Calculated properties

* anti-ThCr2Si2-type La2BiO2: DFT (r2SCAN) unit cell dimension a 4.074 Å, c 14.22 Å, density 7.301 g/cm³, average nearest-neighbor distance 2.639 Å, average distance from Bi to its 20 nearest neighbors 3.939 Å; vs lab value: a = 4.084 Å (powder)